KLaSiS4 (space group P2_1, No. 4); r2SCAN+rVV10; atomic volume 25 Å³/atom
CeIr2Si2 (space group P4/nmm); r2SCAN; atomic volume 17 Å³/atom [observed: CeIr2Si2 (I4/mmm): volume 17.00 Å³/atom (diffraction)]
SrCdSn (space group P6_3mc, No. 186); r2SCAN; atomic volume 29 Å³/atom
HoAu3 (space group Pm-3m, No. 221); PBE; atomic volume 20 Å³/atom [observed: HoAu3 (Pmmn): volume 19.13 Å³/atom (diffraction)]
BiAl2SbO6 (space group P-1); r2SCAN+rVV10; atomic volume 14 Å³/atom
CoVCl6 (space group R3, No. 146); r2SCAN+U; atomic volume 24 Å³/atom
strontium hydroxide bromide (space group P2_13, No. 198); r2SCAN+rVV10; atomic volume 19 Å³/atom
Si16Sb2As36Te9 (space group P-3, No. 147), spin-unpolarized; r2SCAN+rVV10; atomic volume 26 Å³/atom
Rh3Pt6B (space group P31m, No. 157); r2SCAN; atomic volume 14 Å³/atom
barium titanium trisulfide (space group P6_3/mmc, No. 194); r2SCAN; atomic volume 23 Å³/atom
KAsTeO6 (space group Imma, No. 74), spin-unpolarized; r2SCAN+rVV10; atomic volume 13 Å³/atom
Cr2Mn3Ni9P7 (space group P-6, No. 174); r2SCAN; atomic volume 12 Å³/atom
CsCrVCl6 (space group P3m1, No. 156); r2SCAN+U+rVV10; atomic volume 29 Å³/atom
AgRuF7 (space group Imma, No. 74); PBE; atomic volume 19 Å³/atom [observed: AgRuF7 (P21/c): volume 14.41 Å³/atom (diffraction)]
Ba2NiPoO6 (space group Fm-3m); r2SCAN+U; atomic volume 14 Å³/atom
Cr2VO4 (space group I4_1md, No. 109); r2SCAN+U; atomic volume 11 Å³/atom
YNi2Al3 (space group Cmcm, No. 63); r2SCAN; atomic volume 16 Å³/atom
potassium hexachloromolybdate(IV) (space group I4/mmm, No. 139); r2SCAN+U+rVV10; atomic volume 26 Å³/atom [observed: K2MoCl6 (Fm-3m): volume 26.55 Å³/atom (diffraction)]
Ta7Fe3B8 (space group P6/mmm, No. 191); PBE; atomic volume 11 Å³/atom [observed: volume 10.86 Å³/atom (295 K, diffraction)]
Sc3Pt3Al2Si (space group P-62m, No. 189); r2SCAN; atomic volume 17 Å³/atom
NaLi3(SO4)2 (space group P-1, No. 2); HSE06; atomic volume 12 Å³/atom
Be2(SO4)F2 (space group C2, No. 5); r2SCAN; atomic volume 11 Å³/atom
CoRhP (space group P4/nmm, No. 129); r2SCAN; atomic volume 13 Å³/atom
NbCoB2 (space group Pnma, No. 62); PBE; atomic volume 10 Å³/atom [observed: volume 9.72 Å³/atom (diffraction)]
Cs2PdBr5 (space group Cmcm, No. 63); r2SCAN+rVV10; atomic volume 36 Å³/atom
Li4VO4F (space group I-4, No. 82); r2SCAN; atomic volume 10 Å³/atom
AgInGeSe4 (space group I-4, No. 82); r2SCAN+rVV10; atomic volume 26 Å³/atom
elemental gallium-I; r2SCAN; atomic volume 19 Å³/atom [observed: volume 19.47 Å³/atom (diffraction)]
disilicon dinitride oxide (space group C2/c, No. 15); r2SCAN+rVV10; atomic volume 13 Å³/atom [observed: Si2ON2 (Cmc21): volume 11.76 Å³/atom (diffraction)]
Na3AlP2 (space group Ibam, No. 72); LAK; atomic volume 22 Å³/atom [observed: volume 22.63 Å³/atom (diffraction)]
Ti7O10 (space group C2/m, No. 12); r2SCAN; atomic volume 10 Å³/atom
LiLuSe2 (space group I41/amd); HSE06; atomic volume 22 Å³/atom